Calculations on moissanite-6H (silicon carbide) (+1% biaxial strain in the (10-10) plane) with LC-ωPBE yield a computed E$_{gap}$ of 7.69 eV. Measurements on unstrained SiC (6H, P63mc) find a band gap of 3.0 eV (UV-Vis-NIR transmission). Calculations on Ca2Pd2Cd in Immm with PBEsol yield a computed E$_{gap}$ of 0.00 eV. With r²SCAN, we obtain for Ta$_2$O$_5$ (tantalum pentoxide) in Pmmn a mean high-frequency relative permittivity of 4.713 and a long-wavelength index of refraction (isotropic average) of 2.171. Measurements on Ta2O5 (phase not stated) find an electronic permittivity of 4.84 (from refractive index squared) and a refractive index of 2.28 (at 400 nm). Calculations on Ta$_2$MgS$_6$ in Imm2 with MACE-MPA-0 (machine-learned potential) yield a wavenumber of the lowest-lying optical phonon at the Brillouin zone centre (negative if imaginary) of -46.94 cm⁻¹. Calculations on PbSnGe$_2$Te$_6$ in P312 with r²SCAN+rVV10 yield a near-Fermi-level density of states (DOS, window half-width ≈ 0.2 eV) of 0.282 states/eV per atom. With HSE06, we obtain for PdIrBaO$_6$ in P312 a volume per atom of 15.0 A^3/atom. Calculations on LiSr2AgO4 in P4/mmm with PET-OMat-S+D3(BJ) (machine-learned potential) yield a volume per atom of 13.9 A^3/atom. With r²SCAN, we obtain for PbSnMg$_2$S$_2$Se$_2$ in Cm (-1% uniaxial strain along [001]) a largest Pb–ligand distance in the first coordination shell of 3.261 angstrom and a ⟨ε$_⊥$⟩ of 0.288 %.